1. Li3Y13O10N6 (P4/mmm), pH: 7: a Pourbaix diagram (r²SCAN, with tabulated energies of ions and oxides) ΔG_pbx (pH 7, 0.6 V) 1.43 eV per atom, fraction of atoms, not counting oxygen and hydrogen, that pass into solution or the gas phase at pH 7 and a potential of 0.6 V 100 %, volume of O-bearing solid corrosion products normalized to the volume of material consumed (pH 7, 0.6 V) 0.0
2. CaY3O2N2 (C2/m), pH: 7: a Pourbaix diagram (r²SCAN, with tabulated energies of ions and oxides) ΔG_pbx (pH 7, 0.6 V) 1.71 eV per atom, fraction of atoms, not counting oxygen and hydrogen, that pass into solution or the gas phase at pH 7 and a potential of 0.6 V 100 %, volume of O-bearing solid corrosion products normalized to the volume of material consumed (pH 7, 0.6 V) 0.0